Simulation summary

B2NP (P3m1, trigonal)
functional: GFN1-xTB (tight binding)
K_0: 218 GPa

ScAlO3 (R-3)
functional: DFT-LDA
K_0: 223 GPa
experiment: ScAlO3 (orthorhombic perovskite, Pnma): bulk modulus 218 GPa (298 K)

Al2PAs (Cm)
functional: GFN1-xTB (tight binding)
K_0: 69 GPa

HgZn7S6Te2 (P3m1, trigonal)
functional: Stillinger-Weber (force field)
K_0: 101 GPa

aluminum indium oxide (AlInO3) (R-3, rhombohedral)
functional: SevenNet-0 (machine-learned potential)
K_0: 175 GPa

B1 MgO
functional: DFT (PBE)
K_0: 152 GPa
experiment: bulk modulus 161.6 GPa (rocksalt, single crystal, ultrasonic resonance)

rock-salt ZrN (Fm-3m, cubic)
functional: r2SCAN meta-GGA
K_0: 264 GPa
experiment: bulk modulus 248 GPa

In3Ga2As2Sb3 (Cm, monoclinic)
functional: SevenNet-l3i5 (machine-learned potential)
K_0: 42 GPa

silver zinc tin germanide (Ag3Zn3SnGe) (Pm, monoclinic)
functional: MACE-MPA-0 (machine-learned potential)
K_0: 56 GPa

La2SbF2Cl (P4mm, tetragonal)
functional: r2SCAN meta-GGA
remark: doubtful: the cell is unstable against strain in DFT
K_0: 68 GPa

zinc-blende AlAs
functional: GFN1-xTB (tight binding)
K_0: 66 GPa
experiment: bulk modulus 74 GPa (X-ray diffraction in a diamond anvil cell)

Sc2Nb2CN3 (R-3m)
functional: PET-MAD-S 1.6 (machine-learned potential)
K_0: 223 GPa

scandium gallium nitride (ScGaN2) (R-3m, rhombohedral)
functional: DFT (PBE)
K_0: 201 GPa

Ag-Cu-Al compound AgCu2Al (R3m, rhombohedral)
functional: PET-OMAD-S (machine-learned potential)
K_0: 128 GPa

lead tin selenide (Pb3SnSe4) (P4/mmm, tetragonal)
functional: DFT (PBE)
K_0: 46 GPa

B1 HfN
functional: optB88-vdW
K_0: 272 GPa
experiment: bulk modulus 306 GPa (rock salt)

yttrium thallium phosphide (Y3TlP4) (Pm-3m, cubic)
functional: DFT (PBEsol)
K_0: 85 GPa

anatase-type ZrO2 (I41/amd)
functional: DFT-LDA
K_0: 193 GPa
experiment: ZrO2 (P21/c): bulk modulus 187 GPa (single crystal, average of single-crystal elastic constants from Brillouin scattering)

rock-salt NiO
functional: rigid-ion Morse (force field)
remark: not the ground state
K_0: 193 GPa
experiment: bulk modulus 189 GPa

Cs3Rb5O4 (R3m)
functional: RPBE
K_0: 5 GPa

zinc-blende CdSe
functional: DFT-LDA
K_0: 56 GPa
experiment: CdSe (wurtzite, P63mc): bulk modulus 53 GPa

Al4PAsSb2 (Pm, monoclinic)
functional: PET-OMat-S (machine-learned potential)
K_0: 59 GPa

alpha-quartz GeO2 (P3221)
functional: MACE-MPA-0 (machine-learned potential)
K_0: 41 GPa
experiment: bulk modulus 26.5 GPa (quartz structure, isothermal, fitted pressure derivative 16.8, static compression)

Au3TaS2Te2 (Cmm2)
functional: MACE-MPA-0 (machine-learned potential)
K_0: 20 GPa

PtNi3Ge2Si2 (Pm, monoclinic)
functional: MACE-MPA-0 (machine-learned potential)
K_0: 147 GPa

Cd3CSe (Pmmm, orthorhombic)
functional: MACE-MPA-0 (machine-learned potential)
remark: doubtful: it relaxed to a cell whose proportions differ from the given one's by over 8%
K_0: 50 GPa

Co-Pd compound Co11Pd3 (P3m1, trigonal)
functional: EAM (force field)
K_0: 179 GPa

potassium magnesium oxide (K2MgO2) (Immm, orthorhombic)
functional: DFT (PBEsol)
K_0: 43 GPa

lead hafnium titanium oxide (Pb3HfTi2O9) (Pm, monoclinic)
functional: MACE-MPA-0 (machine-learned potential)
K_0: 59 GPa

CoNiAl2 (P2/m)
functional: PET-OMat-S (machine-learned potential)
K_0: 164 GPa

nickel antimonide (Ni3Sb) (Pm-3m, cubic)
functional: r2SCAN meta-GGA
K_0: 187 GPa

Fe (Fm-3m, cubic)
functional: DFT (PBE)
remark: doubtful
K_0: 286 GPa
experiment: Fe (α, Im-3m): bulk modulus 170 GPa